EAM (force field) run on W2NiAl5 [P4/mmm] finished: volume = 16.1 Å³ per atom
PW91 run on NbTi3Si4 [#47], +1.5% equibiaxial strain in (100) finished: density of states within about 0.2 eV of the Fermi level = 0.635 states/eV per atom, energy relative to the unstrained cell = 3.800 meV/atom, mean in-plane stress, positive in tension = 2.936 GPa
MACE-MPA-0 (machine-learned potential) run on CaLaBi2O6 [#225] finished: bulk modulus = 102 GPa
MACE-MPA-0 (machine-learned potential) run on ordered Ba0.5Sr0.5TiO3 [#123], [110] axis strained by +2%, remaining dimensions unchanged finished: energy relative to the unstrained cell = 4.339 meV/atom, uniaxial stress, positive in tension = 5.287 GPa
DFT-PBE run on rock-salt SnTe [Fm-3m] finished: density = 6.254 g/cm³, mean distance to the nearest neighbour = 3.198 Å, lattice constant a = 6.396 Å, mean distance from the Te site to its 6 nearest neighbours = 3.198 Å; vs experiment: density 6.45 g/cm³ (298 K), a = 6.313 Å (300 K)
DFT-PBE run on rock salt silver chloride [#225] finished: mean electronic relative permittivity = 4.982, long-wavelength refractive index (mean over directions) = 2.232, birefringence (extraordinary less ordinary index) = 0.000; vs experiment: electronic permittivity 3.9, refractive index 2.0965 (at 500 nm, 297.05 K)
DFT-PBE run on ordered ZnSn0.5Si0.5O3 [#146], +2.4% equibiaxial strain in (0001) finished: calculated band gap = 2.03 eV
DFT-PBEsol run on SrSO3 (strontium sulfite) [#11] finished: mean distance from the Sr site to its 9 nearest neighbours = 2.684 Å
r²SCAN+rVV10 run on RbMg4ScAs4 [#10] finished: hole mass (harmonic mean over directions) = 0.248 m_e
PBE0@PBE run on GeF2 [Pnma] finished: calculated smallest direct gap = 6.330 eV
PBE+D4 run on Ga3AlN4 [P3m1], +2% biaxial strain in the (0001) plane finished: calculated band gap = 2.13 eV; vs experiment: Ga3AlN4 (alloy, P63mc): band gap 3.95 eV (film, 106 nm, 300 K, spectroscopic ellipsometry)
DFT-r2SCAN run on HfWO4 [Pc], at 4 GPa finished: calculated band gap = 0.00 eV